MgZnNi3O8 [R3m]
functional: r2SCAN+U
net spin moment: 0.00 μB/atom

Na2Lu2B2TeO10 [P21/c]
functional: r²SCAN
net spin moment: 0.00 μB/atom

MnNiCuO₄ [P4₁22, #91]
functional: r2SCAN+U
net spin moment: 0.57 μB/atom

Na2AuBi [Cmcm]
functional: rev-vdW-DF2
net spin moment: 0.00 μB/atom

VY₃O₆ [R3̄, #148]
functional: r²SCAN
remark: the magnetic order is undecided
net spin moment: 0.20 μB/atom

HgAg₄Ge₂S₇ [Cc, #9]
functional: r²SCAN
net spin moment: 0.00 μB/atom

Ga2AlN3 [Imm2]
functional: rev-vdW-DF2
net spin moment: 0.00 μB/atom

Sb₁₆Se₂₁S₃ [P1̄, #2]
functional: HSE06+D3
net spin moment: 0.00 μB/atom

CuMg₂Ca₂As₃ [P6₃/mmc, #194]
functional: r2SCAN+rVV10
net spin moment: 0.00 μB/atom

Pr3CdN [Pm-3m]
functional: r²SCAN
remark: 4f moments left out
net spin moment: 0.00 μB/atom

SnRb₂I₆ [Fm3̄m, #225]
functional: r²SCAN
net spin moment: 0.00 μB/atom

Co₂GdGe₂ [I4/mmm, #139]
functional: r²SCAN
net spin moment: 0.00 μB/atom

CrY₃O₆ [R3̄, #148]
functional: r²SCAN
remark: the magnetic order is undecided
net spin moment: 0.00 μB/atom

Sc₅Sb₄Te [Immm, #71]
functional: r²SCAN
net spin moment: 0.00 μB/atom

cubic spinel V₂MgO₄
functional: r²SCAN
net spin moment: 0.00 μB/atom

BaAl4O7 [C2/c]
functional: r²SCAN
net spin moment: 0.00 μB/atom

GaAuSr [P2₁3, #198]
functional: r²SCAN
net spin moment: 0.00 μB/atom

BeLiAs [P4/nmm, #129]
functional: r2SCANh
net spin moment: 0.00 μB/atom

Tl₂GeS₃ [P1̄, #2]
functional: HSE06
net spin moment: 0.00 μB/atom

ScZr3O [Pm-3m]
functional: r²SCAN
net spin moment: 0.00 μB/atom

D019 Ti3Ga [P63/mmc]
functional: PBEsol
net spin moment: 0.00 μB/atom

PbTm₃C [Pm3̄m, #221]
functional: r²SCAN
remark: 4f moments left out
net spin moment: 0.00 μB/atom

Ca3HgO4 [Pmmn]
functional: r2SCAN+rVV10
net spin moment: 0.00 μB/atom

In₃Si₂₃ [Pm3̄n, #223]
functional: r²SCAN
net spin moment: 0.00 μB/atom

AlMnFe₂ [I4/mmm, #139]
functional: r²SCAN
net spin moment: 0.00 μB/atom
experiment: AlMnFe2 (Fm-3m): saturation moment per atom = 0.3425 μB (2 K, spontaneous magnetization)

IrDy₆Se₅ [C2/m, #12]
functional: r²SCAN
remark: 4f moments left out
net spin moment: 0.00 μB/atom

SnHgRb₂Se₄ [I4̄2m, #121]
functional: r2SCAN+rVV10
net spin moment: 0.00 μB/atom

MgGa2SnN4 [I-42m]
functional: HSE06
net spin moment: 0.00 μB/atom

M′-type TaNdO₄
functional: r²SCAN
remark: 4f moments left out
net spin moment: 0.00 μB/atom

Ba2VS4 [P21/m]
functional: r2SCAN+rVV10
remark: the magnetic order is undecided
net spin moment: 0.14 μB/atom

Ti₄ScSe₈ [C2, #5]
functional: r²SCAN
net spin moment: 0.00 μB/atom

Hf2Zr2O [Cmce]
functional: r²SCAN
net spin moment: 0.00 μB/atom